Calculated properties

Crystal & Symmetry & Case & Theory & Workfunction [eV] & experimental value \\
\hline
Y$_2$ZrP$_3$ & I4/mmm, #139 & (100)-oriented surface, 7.7 Å thick & HSE06 & 3.6 & - \\
dibarium nitride & R-3m, #166 & (10-11)-oriented surface, 13.4 Å thick & SOGGA & 2.0 & - \\
iron disilicide & P4/mmm, #123 & (101)-oriented surface, 11.9 Å thick & HSE06 & 4.7 & FeSi2 (Cmce): work function 4.7 eV (film, ultraviolet photoelectron spectroscopy) \\
Mg2YAs2 & - & (11-20) film, about 11 Å thick (on the ordered crystal's own axes) & LDA & 3.6 & - \\